* Zn2SiO4 phase II: DFT-HSE06 calculated widest gap in the density of states around EF 4.494 eV, calculated E_LUMO − E_HOMO 4.494 eV [observed: Zn2SiO4 (willemite, R-3): band gap 5.4 eV]
* ordered CdS0.5Se0.5 (P3m1), Ag substituting for Cd (AgCd) (site 2 of 6), 5.56% Ag-doped: DFT-HSE06 calculated widest gap in the density of states around EF 1.321 eV, calculated E_LUMO − E_HOMO 0.000 eV
* ordered Si0.5Ge0.5 (R3m), neutral Ge-on-Si antisite defect (GeSi) (next to 1 Ge and 3 Si), in-plane biaxial strain of +0.5%, (0001) orientation (pseudocubic {111}), 32-atom simulation cell: DFT-PBEsol calculated widest gap in the density of states around EF 0.330 eV, calculated E_LUMO − E_HOMO 0.330 eV [observed: Si0.5Ge0.5 (alloy, amorphous): optical gap 1.43 eV (film, hydrogenated a-Si,Ge:H, about 50 at.% Ge, magnetron sputtered, Tauc plot)]
* Sn3PtSe8 (P2/m): DFT (LDA) calculated widest gap in the density of states around EF 0.250 eV, calculated E_LUMO − E_HOMO 0.250 eV
* ordered Ge0.25Si0.75C (P3m1): DFT-r2SCAN calculated widest gap in the density of states around EF 2.374 eV, calculated E_LUMO − E_HOMO 2.374 eV
* YVO4 (I41/amd), neutral V vacancy, 36-atom cell: DFT-PBEsol (remark: doubtful) calculated widest gap in the density of states around EF 1.095 eV [observed: undoped YVO4 (I41/amd): band gap 3.8 eV]
* WMoS2Se2 (P3m1), neutral Se-on-Mo antisite, under -1.5% of biaxial strain in the (0001) plane, 24-atom cell: DFT (LDA) calculated widest gap in the density of states around EF 0.226 eV, calculated E_LUMO − E_HOMO 0.070 eV [observed: WMoS2Se2 (alloy, P63/mmc): optical gap 1.74 eV (nanostructure, UV-Vis absorbance)]
* InGaAlN3 (P3m1): DFT-HSE06 calculated widest gap in the density of states around EF 1.886 eV, calculated E_LUMO − E_HOMO 1.886 eV
* HgMgSeTe (R3m), In substituting for Hg, 25% In: mBJ calculated widest gap in the density of states around EF 1.021 eV, calculated E_LUMO − E_HOMO 0.000 eV
* Al5GaN6 (P31m): DFT-HSE06 calculated widest gap in the density of states around EF 5.347 eV, calculated E_LUMO − E_HOMO 5.347 eV
* KLiTe (P4/nmm), Pb substituting for Li, under +1.5% of biaxial strain in the (001) plane, 1 in 8: r²SCAN+D3(BJ) calculated widest gap in the density of states around EF 1.322 eV, calculated E_LUMO − E_HOMO 0.077 eV
* cristobalite-type boron phosphate (No. 82), Zn incorporated on the B sublattice, dopant: Zn, 20%: DFT-PBEsol calculated widest gap in the density of states around EF 6.162 eV, calculated E_LUMO − E_HOMO 0.053 eV
* HfZrTi2O8 (I-4m2), neutral Hf-on-Ti antisite (site 2 of 2), 36-atom cell: DFT-HSE06 calculated widest gap in the density of states around EF 5.314 eV, calculated E_LUMO − E_HOMO 5.314 eV
* Sc2Zn2InGaO8 (Cm): DFT-PBEsol calculated widest gap in the density of states around EF 1.760 eV, calculated E_LUMO − E_HOMO 1.760 eV
* ordered Ga0.2Al0.8P0.8As0.2 (Cm), S substituting for P (SP) (site 2 of 4), 1-in-12 replacement: DFT (LDA) calculated widest gap in the density of states around EF 1.417 eV, calculated E_LUMO − E_HOMO 0.000 eV
* InGaO3 (P1): HSE06@PBE calculated widest gap in the density of states around EF 2.519 eV, calculated E_LUMO − E_HOMO 2.519 eV [observed: InGaO3 (β-Ga2O3 type, C2/m): band gap 3.3 eV (approximate)]
* Cs2RbI3 (I4/mmm): DFT (LDA) calculated widest gap in the density of states around EF 3.764 eV, calculated E_LUMO − E_HOMO 3.764 eV
* LiPSe2 (Cc), neutral Li-on-P antisite defect (LiP), +2.4% biaxial strain in the (100) plane of the ordered structure, 32-atom supercell: revPBE calculated widest gap in the density of states around EF 0.230 eV, calculated E_LUMO − E_HOMO 0.090 eV
* ZnCr2O4 (I41/amd), N substituting for O, 1 in 16: PBE0 (remark: doubtful) calculated widest gap in the density of states around EF 2.584 eV
* Ga3Al2P3As2 (Cm): DFT (LDA) calculated widest gap in the density of states around EF 1.325 eV, calculated E_LUMO − E_HOMO 1.325 eV
* wurtzite CdS, Te substituting for S (TeS), 1-in-24 replacement: DFT-PBEsol calculated widest gap in the density of states around EF 1.017 eV, calculated E_LUMO − E_HOMO 1.017 eV [observed: undoped CdS (P63mc): band gap 2.4 eV (295 K)]
* Ge3Si13 (P1): GFN1-xTB (tight binding) calculated widest gap in the density of states around EF 0.366 eV, calculated E_LUMO − E_HOMO 0.366 eV
* ScTaO4 (Cmmm), N substituting for O (NO) (next to 1 Sc and 2 Ta), doped at 1 in 16, biaxially strained by -3% in the (100) plane (tetragonal {110}): DFT-PBEsol calculated widest gap in the density of states around EF 1.924 eV, calculated E_LUMO − E_HOMO 0.380 eV
* SnSi3C4 (P-43m), N substituting for C, 1 in 16: TPSS calculated widest gap in the density of states around EF 1.403 eV, calculated E_LUMO − E_HOMO 0.000 eV